First-principles data

Formula	Symmetry	Case	Method	Computed lowest direct bandgap [eV]	experimental value
GeBi2Te4	R-3m, No. 166	at 1.5 GPa	rVV10	0.447	GeBi2Te4 (R-3m) at ambient pressure: band gap = 0.2 eV (0 K)
AlAgO2	P63/mmc, No. 194	-	HISS	4.777	-
PbCd3TeSSe2	Cm	-	WC	1.484	-
In4GaP3As2	R3m	-	HSE06	0.667	-
In3Al2P3Sb2	R3m	-	HSE06	0.236	-
TaLuO4	P2/c, No. 13	lattice parameters set to GaTaO4 values	HSE06	5.819	-
TlAsTe2	R3m, No. 160	-	GW (G0W0@r2SCAN)	0.801	-
Rb2ThAu2Te4	C2/m	-	HSE06	1.349	-
ordered Ga0.5Al0.5N	P-4m2, No. 115	-	r2SCANh	3.976	-
Ga5InP4As2	P3m1, No. 156	-	PBEsol	0.366	-
TiMgN2	R-3m, No. 166	at 1.5 GPa	MS-PBEl	1.751	-
Al6As5Sb	C222, No. 21	-	PBEsol	1.085	-
InHgI	F-43m, No. 216	-	LDA	1.351	-
ordered Na1.5Li0.5Te	P-4m2, No. 115	-	r2SCAN	2.881	-
AlGaIn2N4	Pm, No. 6	-	TASK	1.504	-
SnPb2SSe2	P-3m1, No. 164	-	HSE06	0.424	-
Sc3GaAl2N6	P-3m1	-	HSE06	3.201	-
Cu2BaGeS4	P3121, No. 152	at 1 GPa	PBEsol	1.126	Cu2BaGeS4 (P3121) at ambient pressure: band gap = 2.47 eV (powder)
ordered Hg0.4Zn0.6S	R3m, No. 160	-	M08-SO	3.160	-
Ag4LiI5	R-3m	-	BEEF-vdW	1.446	-
AlGa3Zn2O8	R-3m, No. 166	-	HSE06	4.885	-
Ba2HFI2	P-4m2, No. 115	-	HSE06	4.575	-
HgAl4As4S	R3m	on the lattice of HgGa4As4S	PBEsol	1.139	-
Hf2SnSSe5	P3m1	-	HISS	2.020	-